According to HSE06, tetragonal lead titanate (space group No. 99) (+4.5% biaxial strain in the (110) plane, other dimensions held) (remark: doubtful: it relaxed to a cell whose proportions differ from the given one's by over 8%) has a computed minimum direct band gap of 4.059 eV, a strain energy Es of 27.03 meV per atom and an average of the two in-plane principal stresses (tension taken as positive) of 6.973 GPa.
According to PBEsol, AgZn2 (space group No. 164) has a DOS near EF (about ±0.2 eV) of 0.246 states/eV per atom, an average Fermi velocity of 12.29 10⁵ m/s, a Hill-averaged shear modulus GH of 27.53 GPa, a Young's modulus (Voigt–Reuss–Hill average) of 75.82 GPa, a single-crystal elastic constant C11 of 143.8 GPa and a single-crystal elastic constant C12 of 88.67 GPa.
At the PBEsol level, A-type gadolinium oxide shows a maximum site-projected spin moment of 6.839 μB.
According to PBEsol, 27R-silicon carbide (+0.8% biaxial strain in the (0001) plane) has a computed electronic band gap of 1.89 eV. Measurements on unstrained SiC (6H, P63mc) find a band gap of 3.0 eV (300 K).
At the r²SCAN0 level, As4BGa3 (space group No. 115) shows a computed electronic band gap of 2.08 eV.
At the PBEsol level, vanadium digermanide (space group No. 139) (remark: without LO-TO splitting) shows a highest phonon wavenumber at q = 0 (without LO–TO splitting) of 245 cm⁻¹.
According to LDA, Y2Sc2Se3S (space group Pm) (-3% biaxial strain in the (001) plane, other dimensions held) has a DOS near EF (about ±0.2 eV) of 0.272 states/eV per atom, a strain energy Es of 26.64 meV per atom and an average of the two in-plane principal stresses (tension taken as positive) of -7.505 GPa.
According to LDA, TiSnPtS6 (space group R3) (at 4 GPa) has a mean atomic volume of 17.7 Å³ per atom.
At the r²SCAN+D3(BJ)-ATM level, K2Na2MgZn3P4 (space group Fmm2) (+1% uniaxial strain along [100]) shows a computed electronic band gap of 1.33 eV.
At the HSE06 level, AlB3Ga3N7 (space group No. 160) (at 8 GPa) shows a computed electronic band gap of 3.98 eV.
According to PBEsol, InO2Rb (space group No. 160) has a single-crystal elastic constant C33 of 184.9 GPa, a single-crystal elastic constant C44 of 24.27 GPa, a Voigt-Reuss-Hill Poisson ratio ν_VRH of 0.303, a longitudinal sound velocity vl (polycrystalline) of 4.869 km/s, a polycrystalline transverse sound velocity of 2.588 km/s and a ΘD (elastic) of 345.5 K.
At the r²SCAN level, SbTiW2 (space group No. 131) shows a resistivity ρ at 300 K of 30.3 micro-ohm cm.
At the PBEsol+SOC level, quaternary Heusler CoFeSiV shows a magnetization M of 0.48 μB/atom. In the lab, CoFeSiV (alloy, Fm-3m) shows a saturation moment per atom of 0.525 μB (film, 10 K, saturation magnetisation).
According to r²SCAN, Al2O3 (space group Pbcn) has a mean atomic volume of 8.3 Å³ per atom. When Al2O3 (R-3c) is measured, the volume is 8.49 Å³/atom (diffraction).
According to HISS, rhodium aluminide (space group No. 198) has a mean atomic volume of 13.5 Å³ per atom.
At the HSE06 level, BrCsF2 (space group No. 58) (at 4 GPa) shows a computed minimum direct band gap of 5.178 eV.
At the r²SCAN level, ordered ZnS0.25Se0.25Te0.5 (space group No. 156) shows a cell parameter a of 4.124 Å, a unit cell dimension c of 13.47 Å, a theoretical density of 5.255 g/cc and a nearest-neighbor distance averaged over all atoms of 2.473 Å.
At the optB88-vdW level, A15 AuTa3 (+1% biaxial strain in the (001) plane) shows a mean atomic volume of 18.1 Å³ per atom. Experiment gives unstrained AuTa3 (Pm-3n) a volume of 17.78 Å³/atom (diffraction).
According to vdW-DF2, Al2Mg2SeTe4 (space group No. 164) (-0.5% uniaxial strain along [1-100]) has a strain energy Es of 0.138 meV per atom and a longitudinal stress in uniaxial tension (+) or compression (−) of -0.255 GPa.
At the PBE0 level, Be6S2Se5Zn (space group No. 160) shows a mean atomic volume of 17.1 Å³ per atom.
At the MS2 level, B4TiY (space group No. 71) shows a computed electronic band gap of 0.00 eV.
According to r²SCAN, La2Mn2O3S2 (space group No. 139) (on the lattice of La2Fe2O3S2) has a nearest-neighbor distance averaged over all atoms of 2.312 Å and an avg. NN distance at the Mn site (2 neighbors) of 2.014 Å.
At the HSE06+D3(BJ) level, InTe (space group C2/m) (on the lattice of InSe) (remark: without LO-TO splitting) shows a highest phonon wavenumber at q = 0 (without LO–TO splitting) of 245 cm⁻¹.
At the r²SCAN+D3(BJ) level, copper(I) cyanide (space group No. 160) (on the lattice of AgCN) (remark: doubtful: it relaxed to a cell whose proportions differ from the given one's by over 8%) shows a lowest zone-center optical phonon frequency (negative if imaginary) of 194.7 cm⁻¹.